First-principles data

hexagonal ordered Ba<sub>0.5</sub>Sr<sub>0.5</sub>HfS<sub>3</sub> (P-6m2) was studied in SevenNet-l3i5 (machine-learned potential), where its atomic volume equals 25.2 Å3/atom.
Mg6AlSn (P-6m2) (+0.75% biaxial strain in the (11-20) plane) was studied in PBE, where its atomic volume equals 22.1 Å3/atom.
Within PBE, strontium yttrium silicide (SrY$_{2}$Si$_{2}$) (P4mm) (under uniaxial strain of +2% in the [001] direction) is found to have an atomic volume of 37.0 Å3/atom.
AsSb$_{3}$ (Cm) (under biaxial strain of -0.5% in the (100) plane) was studied in LDA, where its atomic volume equals 27.2 Å3/atom.
indium suboxide (Pn$\bar{3}$m) was studied in RPBE, where its atomic volume equals 23.3 Å3/atom.
Within MACE-MPA-0 (machine-learned potential), zinc cadmium oxide (ZnCd$_{3}$O$_{4}$) (Pm$\bar{3}$m) is found to have an atomic volume of 12.9 Å3/atom.
Within PBE, Si$_{3}$GePb$_{2}$ (F222) is found to have an atomic volume of 22.5 Å3/atom.
intermetallic Pt$_{2}$Rh (P$\bar{3}$m1) was studied in PBE, where its atomic volume equals 15.1 Å3/atom.
1T-titanium diselenide was studied in LDA, where its atomic volume equals 20.3 Å3/atom. As measured, it has a volume of 21.80 Å³/atom (diffraction).
Within rev-vdW-DF2, tin zinc oxide (Sn$_{2}$ZnO$_{3}$) (P4mm) is found to have an atomic volume of 17.5 Å3/atom.
cadmium selenide (P6$_{3}$/mmc) was studied in PBE, where its atomic volume equals 23.9 Å3/atom. Experiment gives CdSe (P63mc) a volume of 28.05 Å³/atom (diffraction).
Within MACE-MPA-0 (machine-learned potential), intermetallic TiTaAl$_{4}$ (Imma) is found to have an atomic volume of 15.9 Å3/atom.
Within PET-MAD-S 1.6 (machine-learned potential), W4MoN5 (P-6m2) is found to have an atomic volume of 10.1 Å3/atom.
Ga$_{3}$In$_{3}$N$_{4}$Sb$_{2}$ (P3m1) was studied in rVV10, where its atomic volume equals 18.8 Å3/atom.
indium aluminum oxide (InAlO$_{3}$) (R3c) (under biaxial strain of +0.5% in the (10$\bar{1}$0) plane) was studied in LDA, where its atomic volume equals 10.0 Å3/atom.
Within PBE, Cd3SSeTe (Imm2) is found to have an atomic volume of 30.6 Å3/atom.
In4PSb3 (P-4m2) was studied in SevenNet-l3i5 (machine-learned potential), where its atomic volume equals 34.0 Å3/atom.
Within PET-MAD-S 1.6 (machine-learned potential), SnBaGe$_{3}$O$_{9}$ (P$\bar{6}$c2) is found to have an atomic volume of 15.3 Å3/atom. Experimentally, it has a volume of 15.04 Å³/atom (diffraction).
half-Heusler CdCuSb was studied in LDA, where its atomic volume equals 19.8 Å3/atom.
hexagonal close-packed osmium (under 2.5 GPa) was studied in LDA, where its atomic volume equals 13.6 Å3/atom. Measurements on Os (P63/mmc) at ambient pressure find a volume of 13.99 Å³/atom (diffraction).
HfSi$_{2}$C$_{3}$ (Cmc2$_{1}$) was studied in PBEsol, where its atomic volume equals 11.7 Å3/atom.
Within PBE, intermetallic Cd$_{3}$Pr (R$\bar{3}$m) (under biaxial strain of +2% in the (0001) plane) is found to have an atomic volume of 25.8 Å3/atom.
Within PBE, ZrHf$_{4}$C$_{4}$O (R3m) (under uniaxial strain of -0.8% in the [1$\bar{1}$00] direction) is found to have an atomic volume of 12.5 Å3/atom.
LiAgTa2O6 (R32) was studied in PBEsol, where its atomic volume equals 11.4 Å3/atom.
Within PBEsol, tin silicide (SnSi$_{2}$) (I4/mmm) is found to have an atomic volume of 18.7 Å3/atom.
Within MACE-MPA-0 (machine-learned potential), potassium tantalum niobium oxide (K$_{2}$TaNbO$_{6}$) (R3m) is found to have an atomic volume of 13.4 Å3/atom.
Within LDA, Sn$_{4}$S$_{3}$Se (Cmmm) is found to have an atomic volume of 23.7 Å3/atom.
Within PBE, NbW (Cmmm) is found to have an atomic volume of 16.9 Å3/atom.
Within LDA, Na3Bi (Fm-3m) is found to have an atomic volume of 25.9 Å3/atom.
intermetallic K$_{3}$Ag$_{3}$Bi$_{2}$ (P$\bar{6}$m2) was studied in PBEsol, where its atomic volume equals 30.4 Å3/atom.
GeSi$_{7}$ (Amm2) (under uniaxial strain of +1% in the [001] direction) was studied in CHGNet 0.3.0 (machine-learned potential), where its atomic volume equals 20.9 Å3/atom.
TeSe (P4/mmm) was studied in PBEsol, where its atomic volume equals 26.5 Å3/atom.